Calculated properties

With MACE-MPA-0 (machine-learned potential), we obtain for Ta2RhNi8 (No. 12) (remark: without LO-TO splitting) a highest Γ-point phonon frequency of 234 cm^-1.
In the lab, MnSi (P213) shows a saturation moment per atom of 0.2 μB (magnetization measurement). With DFT-HSE06, we obtain for B20 MnSi (No. 198) a net spin moment of 1.20 Bohr magnetons per atom.
Measurements on C38H40Cl6N6O2S2 (P-1) at ambient pressure find a volume of 11.05 Å³/atom (173 K, diffraction). Calculations on C38H40Cl6N6O2S2 (No. 2) (at 2 GPa) with DFT (LDA) yield an average volume per atom of 8.9 Å^3/atom.
Calculations on Pd8Mn (I4/mmm) (no spin) with DFT (LDA) yield a DOS within ~0.4 eV of EF of 1.748 states/eV per atom.
Calculations on ScCsMo2O8 (No. 164) with DFT-HSE06 yield a calculated band-gap energy of 5.32 eV.
With DFT-PBEsol, we obtain for LuAgCuAl (No. 216) (remark: without LO-TO splitting) a highest Γ-point phonon frequency of 211 cm^-1.
With rVV10, we obtain for Zr2MnFeIr2Al2 (P-4m2) a local orbital moment on the most magnetic species of 0.067 Bohr magnetons, a polycrystalline Poisson's ratio ν (Hill average) of 0.310, a speed of sound (longitudinal, polycrystalline) of 5.410 km s⁻¹, a polycrystalline transverse sound velocity of 2.838 km s⁻¹ and a Debye temperature derived from elastic moduli of 380.1 K.
Calculations on CuAuAl2Se4 (No. 82) (at 4 GPa) with DFT-HSE06 yield a lattice parameter a of 5.654 angstrom, a cell length c of 10.93 angstrom, a mass density of 5.990 g/cc, a mean nearest-neighbour (NN) spacing of 2.393 angstrom, a smallest first-neighbour distance of gold of 2.559 angstrom and a distance from Au to its farthest first-shell neighbor of 2.559 angstrom.
With DFT-PBEsol, we obtain for Sr6AsP2At3 (No. 12) (+1% uniaxial strain along [100]) an average volume per atom of 35.2 Å^3/atom.
With SevenNet-0 (machine-learned potential), we obtain for CaPdPO6 (No. 149) (on the lattice of BaPdPO6) an elastic constant C44 of 4.93 GPa and a polycrystalline Poisson's ratio ν (Hill average) of 0.331.
Calculations on U2RhTl8 (No. 123) with PBEsol+SOC yield a DOS within ~0.4 eV of EF of 1.201 states/eV per atom, a maximum atom-resolved spin moment of 1.882 Bohr magnetons and a maximum absolute site-resolved orbital moment m_orb of 2.060 Bohr magnetons.
With r²SCAN+D3(BJ), we obtain for C14H14N4O4 (P-1) (at 1 GPa) (remark: doubtful) an electron effective mass of 2.94 m_e.
With rev-vdW-DF2, we obtain for SbGa3Se6 (No. 11) an electron effective mass of 0.36 m_e.
With DFT-PBEsol, we obtain for ordered Hf0.2Ti0.8W (No. 123) a bulk modulus of 198 GPa.
With DFT-r2SCAN, we obtain for Rb2UBr6 (No. 225) (+4.5% biaxial strain in the (001) plane, other dimensions held) a maximum atom-resolved spin moment of 2.138 Bohr magnetons, a strain-induced change in total energy of 9.705 meV/atom and an average in-plane stress (tensile positive) of 0.848 GPa.
With DFT-r2SCAN, we obtain for NiAgCu6 (No. 10) (at 2.5 GPa) a distance from Cu to its farthest first-shell neighbor of 2.663 angstrom and a relative volume variation of -1.512 %.